Computed values

When CaNb2O4 [Pbcm, no. 57] is calculated with r2SCANh, the calculated E_gap is 2.07 eV. We ran DD-r2SCANH with spin-orbit coupling on Ca3Al3NbSi2O14 [P321, no. 150] and found that its calculated E_gap is 7.33 eV. When CuAlGeTe4 [I-4, no. 82] is calculated with r²SCAN, the calculated E_gap is 0.43 eV. When melilite-type Sm2Be2GeO7 is calculated with HSE06 (remark: 4f levels left out), the calculated E_gap is 6.35 eV. When BiSbSeBr [R-3m, no. 166] is calculated with HSE06, the calculated E_gap is 0.32 eV. When MgHfO3 [R3c, no. 161] is calculated with DD-RSH-CAM with spin-orbit coupling, the calculated E_gap is 8.30 eV. When Sc3Bi2Se [Fddd, no. 70] is calculated with r²SCAN, the calculated E_gap is 0.00 eV. When MnPd2Ag [I4/mmm, no. 139] is calculated with r²SCAN, the calculated E_gap is 0.00 eV. When Ag2CdSiS4 (Pmn21) is measured, the band gap is 2.56 eV (powder, diffuse reflectance). When Ag2CdSiS4 [Pc, no. 7] is calculated with DD-r2SCANH with spin-orbit coupling, the calculated E_gap is 3.03 eV. Experiment gives Ca2SnO4 (Pbam) a band gap of 5.05 eV. When Ca2SnO4 [Pbam, no. 55] is calculated with HSE06, the calculated E_gap is 4.50 eV. When Na2Pt(OH)6 [P-3, no. 147] is calculated with HSE06, the calculated E_gap is 4.48 eV. Experiment gives SnO2 (Pbcn) a band gap of 3.74 eV (film, optical transmission). We ran HSE06 on α-PbO2-type SnO2 and found that its calculated E_gap is 3.22 eV. As measured, MgTe (F-43m) has a band gap of 3.5 eV (quoted in the Experimental column of Table 1). We ran r²SCAN on zinc-blende MgTe and found that its calculated E_gap is 3.10 eV. We ran HSE06 on Cd(NH2)I [Pnma, no. 62] and found that its calculated E_gap is 3.56 eV. When Ti2SnO6 [Pnnm, no. 58] is calculated with r2SCANh, the calculated E_gap is 3.20 eV. When β-Zn3(PO4)2 is calculated with HSE06, the calculated E_gap is 5.43 eV. We ran HSE06 on Na2UTeO7 [Ama2] and found that its calculated E_gap is 3.87 eV. When Al2CS [P-3m1, no. 164] is calculated with r2SCAN+rVV10, the calculated E_gap is 2.88 eV. When half-Heusler YNiBi [F-43m, no. 216] is calculated with HSE06, the calculated E_gap is 0.31 eV. We ran PBEsol on WRh2Zn [Fm-3m] and found that its calculated E_gap is 0.00 eV. When orthorhombic DyAlO3 is calculated with PBE0 (remark: 4f levels left out), the calculated E_gap is 8.26 eV. When Sc2SeS2 [C2/m, no. 12] is calculated with HSE06, the calculated E_gap is 1.56 eV. We ran r²SCAN on HfAu3 [Pmmn] and found that its calculated E_gap is 0.00 eV. We ran HSE06 on Pb7SCl12 [R-3, no. 148] and found that its calculated E_gap is 3.42 eV. In the lab, SrBi2Nb2O9 (Cmc21) shows a band gap of 3.43 eV (powder, UV-visible absorption edge). We ran HSE06 on tetragonal SrBi2Nb2O9 and found that its calculated E_gap is 2.94 eV. When GeSb4Te7 (amorphous) is measured, the optical gap is 0.5 eV (film, optical transmission). We ran HSE06 on hexagonal GeSb4Te7 and found that its calculated E_gap is 0.55 eV. We ran DD-r2SCANH with spin-orbit coupling on Na3LaO3 [Pm-3m, no. 221] and found that its calculated E_gap is 3.44 eV. When LiSb2Te4 [R-3m] is calculated with optB86b-vdW, the calculated E_gap is 0.00 eV. We ran r2SCAN+rVV10 on Zr3C2Bi [P63/mmc] and found that its calculated E_gap is 0.00 eV. When BaAl2Se4 [Cccm, no. 66] is calculated with HSE06, the calculated E_gap is 4.03 eV. When Ca2HgCdS4 [I-42m, no. 121] is calculated with HSE06, the calculated E_gap is 2.58 eV. When AlSiTe3 [P-31m, no. 162] is calculated with r2SCAN+D4, the calculated E_gap is 1.44 eV.